DFT results

| Crystal | Space group | System | Theory | Remark | Result | experiment |
|---|---|---|---|---|---|---|
| Co5 Fe4 Ni1 | No. 123 | +1.5% uniaxial deformation along [100] | PBEsol | - | mean atomic volume 10.9 Å³ per atom | - |
| Al2AsPO8 | P222 | - | HSE06@PBE | - | calculated E_g^dir 5.483 eV | - |
| Mg3ZnO4 | C2/m | +1% biaxial strain in the (001) plane | rigid-ion Morse (force field) | without LO-TO splitting | top zone-centre optical mode 684 cm⁻¹ | - |
| Mo1 N2 Nb1 | No. 25 | - | PBEsol | - | ΔH_f -0.96 eV per atom | - |
| ordered Mg₀.₅Zn₀.₅O | No. 156 | (0001) biaxial strain, ε_∥ = +3%, ε_⊥ = 0 | PBE | - | hole eff. mass (directional harmonic avg.) 1.111 m0 | - |
| Eu1 In2 Si2 | No. 99 | same cell size and shape as CaIn₂Si₂ | PBEsol | doubtful | DOS within ~0.2 eV of E_F 0.442 states/eV per atom; degree of spin polarisation around E_F 52.77 % | - |
| YNbO₄ (yttrium orthoniobate) | No. 4 | (100) plane strained biaxially by -1.6% | PBEsol | - | energy relative to the unstrained structure 5.542 meV/atom; mean in-plane normal stress in the tension-positive convention -4.396 GPa | - |
| ordered In₀.₅Al₀.₅N | No. 156 | same cell size and shape as InGaN₂ | LDA | - | lowest ω_opt(Γ) (< 0 if imaginary) 147.2 cm⁻¹ | - |
| RuAsP | Pmn21 | -1.5% uniaxial strain along [001] | PBE | - | longest center-to-vertex distance in the Ru coordination polyhedron 2.516 Å | - |
| Ag2H6SeSO10 | P1 | - | vdW-DF-C09 | - | average electron effective mass 0.60 m0 | - |
| V2O5 | I4/mmm | - | AM05 | - | DOS within ~0.2 eV of E_F 0.302 states/eV per atom | - |
| GaN (gallium mononitride) | No. 225 | same cell size and shape as AlN | PBEsol | - | G_Hill 229.6 GPa; modulus of elasticity (Hill average) 578.0 GPa; elastic tensor component C11 665.8 GPa; elastic tensor component C12 266.7 GPa; elastic tensor component C44 252.0 GPa | unstrained GaN (P63mc): shear modulus = 123 GPa (isotropic average of measured elastic constants); unstrained GaN (hexagonal, P63mc): Young's modulus = 305 GPa (Voigt average of measured single-crystal stiffnesses) |